According to GFN1-xTB (tight binding), 2H-WSe2 (space group P63/mmc) (+1% biaxial strain in the (0001) plane) (remark: without LO-TO splitting) has a highest zone-center phonon of 307 cm-1. In the lab, unstrained WSe2 (P63/mmc) shows a highest zone-centre phonon of 310 cm⁻¹ (resonant Raman scattering).
At the DFT (PBEsol) level, rock-salt tantalum carbide (space group Fm-3m, #225) (remark: without LO-TO splitting) shows a highest zone-center phonon of 563 cm-1.